First-principles data

tephroite (Mn$_2$SiO$_4$) / MS2 / enthalpy of formation: -2.1 eV/atom [expt.: formation enthalpy = -1730.9 kJ/mol, or -2.5628 eV/atom (orthorhombic, 298 K)]
B4 U1 (P4/mbm) / MACE-MPA-0 (a learned potential that was trained on PBE), at its own relaxed structure and not DFT's / enthalpy of formation: -0.5 eV/atom [expt.: formation enthalpy = -245.6 kJ/mol (298 K)]
spinel CdCr2S4 (Fd-3m) / optB88-vdW / enthalpy of formation: -0.8 eV/atom
Pd2 Sn1 Zr1 (Fm-3m) / PBE / enthalpy of formation: -0.7 eV/atom
Cs1 S2 Sb1 (P2$_1$/c) / optB88-vdW / enthalpy of formation: -0.8 eV/atom
stibnite (Sb$_2$S$_3$) / PBE / enthalpy of formation: -0.3 eV/atom [expt.: formation enthalpy = -36 kcal/mol, or -0.312 eV/atom (298 K)]
Au1 I3 Rb1 (C2/m) / vdW-DF-cx / enthalpy of formation: -0.7 eV/atom
orthorhombic BeSiN$_2$ / vdW-DF2 / enthalpy of formation: -1.2 eV/atom
NZP-type RbTi$_2$(PO$_4$)$_3$ / LAK / enthalpy of formation: -2.8 eV/atom
Au1 Cl4 Rb1 (C2/c) / PBE / enthalpy of formation: -1.0 eV/atom [expt.: formation enthalpy = -614 kJ/mol (isoperibol solution calorimetry)]
TiCoSn (F-43m) / r2SCAN+rVV10, corrected for spin-orbit coupling / enthalpy of formation: -0.3 eV/atom
alpha-SbO$_2$ / MACE-MPA-0 (a learned potential that was trained on PBE), at its own relaxed structure and not DFT's / enthalpy of formation: -1.3 eV/atom [expt.: formation enthalpy = -907.5 kJ/mol for Sb2O4 (cervantite, 298.15 K)]